First-principles data

Li2LaAlO4 (space group P3121) was studied in an estimate of Ce³⁺'s light (r2SCAN+U ΔSCF and a learned potential's force constants), where its estimated Stokes shift for trivalent cerium equals 0.36 eV and its estimated spectral width of each of the two luminescence bands of trivalent cerium at 300 K equals 254 meV.

Be2MgGd2Si2O10 (space group P2_1/c) was studied in an estimate of Ce³⁺'s light (r2SCAN+U ΔSCF and a learned potential's force constants), where its estimated Stokes shift for trivalent cerium equals 0.18 eV and its estimated spectral width of each of the two luminescence bands of trivalent cerium at 300 K equals 189 meV.

Al3LaCaO7 (space group P2_1) was studied in an estimate of Ce³⁺'s light (PBEsol ΔSCF and a learned potential's force constants), where its estimated Stokes shift for trivalent cerium equals 0.27 eV and its estimated spectral width of each of the two luminescence bands of trivalent cerium at 300 K equals 218 meV.

N-wollastonite (YSiO2N) (space group C2/c) was studied in an estimate of Ce³⁺'s light (r2SCAN+U ΔSCF and a learned potential's force constants), where its estimated Stokes shift for trivalent cerium equals 0.23 eV and its estimated spectral width of each of the two luminescence bands of trivalent cerium at 300 K equals 201 meV.

Within an estimate of Ce³⁺'s light (r2SCAN+U ΔSCF and a learned potential's force constants), Mg5Ba5Li4K6H30 (space group R-3m) is found to have an estimated Stokes shift for trivalent cerium of 0.27 eV and an estimated spectral width of each of the two luminescence bands of trivalent cerium at 300 K of 267 meV.

Within an estimate of Ce³⁺'s light (PBEsol ΔSCF and a learned potential's force constants), MgCaLiSiN3 (space group C2/m) is found to have an estimated Stokes shift for trivalent cerium of 0.55 eV and an estimated spectral width of each of the two luminescence bands of trivalent cerium at 300 K of 291 meV.

Al3YO6 (space group C2/c) was studied in an estimate of Ce³⁺'s light (r2SCAN+U ΔSCF and a learned potential's force constants), where its estimated Stokes shift for trivalent cerium equals 0.28 eV and its estimated spectral width of each of the two luminescence bands of trivalent cerium at 300 K equals 224 meV.

β-Ca2SiO4 (space group P2_1/c) was studied in an estimate of Ce³⁺'s light (PBEsol ΔSCF and a learned potential's force constants), where its estimated Stokes shift for trivalent cerium equals 0.66 eV and its estimated spectral width of each of the two luminescence bands of trivalent cerium at 300 K equals 319 meV.